Simulation summary

## BaAuRhP2 (I-4m2)
optB88-vdW results
N(E) within ~0.2 eV of E_F: 0.786 states/eV per atom

## calcium scandium oxide (CaSc₂O₄) (Pnma), at 5 GPa
r²SCAN results
length of lattice vector a: 9.336 Å
lattice constant b: 3.123 Å
lattice parameter c: 11.03 Å
calculated density: 4.006 g/cm3
mean nearest-neighbor separation: 2.127 Å
smallest first-neighbour distance of oxygen: 2.048 Å
experiment: CaSc2O4 (Pnma): a = 9.65, b = 3.16, c = 11.2 Å (diffraction, on the paper's own axes); CaSc2O4 (Pnma) at ambient pressure: density 3.89 g/cm³